Simulation summary

## Pt2PN3 (No. 4)
HSE06 results
calculated smallest direct gap: 1.242 eV

## NaGaSbH (P63mc)
DSH results
calculated smallest direct gap: 1.963 eV
median optical transition energy: 4.382 eV

## Cu3AuS2 (No. 155), +4.5% uniaxial strain along [0001], other dimensions held
GW (G0W0 from r2SCAN) results
calculated smallest direct gap: 1.758 eV

## YbTaO4 (No. 141)
DD-r2SCANH results
remark: 4f levels left out
calculated smallest direct gap: 7.097 eV

## Sn4Ge2STe5 (No. 156)
PBEsol results
remark: doubtful: the gap is so narrow that the bands may be crossed or inverted
calculated smallest direct gap: 0.194 eV

## ordered Cd0.75Hg0.25S0.5Se0.5 (No. 160), +1.6% biaxial strain in the (11-20) plane, other dimensions held
HSE06 results
calculated smallest direct gap: 1.065 eV
E_strained − E_unstrained: 4.622 meV atom⁻¹
average in-plane stress (tensile positive): 1.860 GPa

## Cu4Ge2TeSSe4 (Cm), -3% biaxial strain in the (010) plane
HSE06 results
calculated smallest direct gap: 1.010 eV
E_strained − E_unstrained: 14.62 meV atom⁻¹
average in-plane stress (tensile positive): -3.398 GPa

## C28H24N2O4S4 (P-1)
HSEsol results
calculated smallest direct gap: 1.931 eV

## Na3AlF6 (No. 139), at 20 GPa
HSE06 results
calculated smallest direct gap: 8.093 eV

## ZnAlAsSe (No. 160)
HISS results
calculated smallest direct gap: 2.853 eV

## LaYTa2O8 (No. 3)
HSE06 results
calculated smallest direct gap: 5.835 eV

## Cs2PdHg2Cl8 (C2/m)
SCAN results
calculated smallest direct gap: 2.259 eV

## TiMo3Se2Te6 (No. 156), -1.5% biaxial strain in the (0001) plane
mBEEF results
remark: doubtful: the gap is so narrow that the bands may be crossed or inverted
calculated smallest direct gap: 0.208 eV

## Sb2O3 (No. 11), at 2 GPa
HSE06+D3(BJ) results
calculated smallest direct gap: 3.705 eV
measured: Sb2O3 (Pccn): optical gap = 3.32 eV (taking the transition as direct, at an unstated temperature, by diffuse reflectance, on a powder)

## GaSc2N3 (Cmcm), +3% biaxial strain in the (100) plane, other dimensions held
r²SCAN results
calculated smallest direct gap: 1.664 eV

## NaAgH2S2 (No. 6)
SCAN results
calculated smallest direct gap: 2.022 eV